Computed values

crystal & symmetry & theory & volume [Å³/atom] & experiment \\
\hline
Ba3Al2N4 & C2/c & r2SCAN meta-GGA & 17.5 & - \\
Sc4Ir2Cu & R-3m & r2SCAN meta-GGA & 18.6 & - \\
CrAlGe & P3212 & r2SCAN meta-GGA & 14.7 & - \\
Y4Ag2AuGa & R-3m & r2SCAN meta-GGA & 23.4 & - \\
Ba3Ca3Cr2N8 & P212121 & r2SCAN meta-GGA & 16.8 & - \\
ZrTaRu2Si2 & Pm & r2SCAN meta-GGA & 15.2 & - \\
Ti2VCo3 & P4/mmm & r2SCAN meta-GGA & 12.9 & - \\
Rb2S3 & Cmc21 & r²SCAN+rVV10 & 29.5 & volume 30.28 Å³/atom (diffraction) \\
SrFe2Al10 & Cmcm & r2SCAN meta-GGA & 16.1 & - \\
Y5Pd6 & Cmmm & r2SCAN meta-GGA & 21.9 & - \\
KCuScF6 & C2 & r²SCAN+U & 16.0 & - \\
Sr2PdPt4Ge3 & P-4m2 & r2SCAN meta-GGA & 19.7 & - \\